Simulation summary

compound; symmetry; theory; remark; atomic volume [Å3/atom]; experiment
CaMgMo2O8; P422; r²SCAN; -; 12; -
HfZrSi2O8; I-4m2, No. 119; r²SCAN; -; 11; -
Hf4Zr4C4N; C2/m; PET-MAD-S 1.6 (machine-learned potential); -; 15; -
Ga5NP4; Imm2, No. 44; r²SCAN; -; 18; -
Sr2HgAsSb; Cmc21, No. 36; r²SCAN; -; 31; -
Ta5Nb3Ru; Imm2; PET-OMat-S (machine-learned potential); -; 18; -
Nb2Fe3Al; P63/mmc, No. 194; GGA-PBEsol; -; 13; -
Sc2Ag2Cr3WO16; P-4m2, No. 115; r²SCAN; -; 13; -
HfTi3In2Al2; I4mm, No. 107; GGA-PBEsol; -; 18; -
ordered AlP0.6Sb0.4; Imm2, No. 44; PET-OMat-S (machine-learned potential); -; 24; -
HfZrAg; I4mm, No. 107; PET-OMat-S (machine-learned potential); -; 21; -
Nb4HgAlC2; Amm2, No. 38; r²SCAN; -; 15; -
HfTi3V2Si4Ge2; Pmm2; PET-OMat-S (machine-learned potential); -; 15; -
PoS2; Fm-3m, No. 225; LDA; -; 24; -
HgZn2S3; P21, No. 4; Stillinger-Weber (force field); -; 21; -
SrYAu2Zn2; C2/m, No. 12; SOGGA11; -; 24; -
LiScZrCoCu2Al3; Pm, No. 6; HISS+SOC; -; 16; -
Sc4PAsSb2; Imma; PET-OMat-S (machine-learned potential); -; 23; -
La2Pd2ZnSn; Pmc21, No. 26; HSE06; -; 23; -
Hf5Zn3; P4/mmm; GGA-PBEsol; -; 19; -
IrIn2; Fm-3m, No. 225; GGA-PBEsol; -; 21; -
Y5Sn3; I4/mcm; GGA-PBEsol; -; 27; Y5Sn3 (P63/mcm): volume 28.03 Å³/atom (diffraction)
SFRO (Sr2FeReO6); I4/m, No. 87; r²SCAN; doubtful; 12; -
Li2TeF6; P312, No. 149; GGA-PBEsol; -; 12; -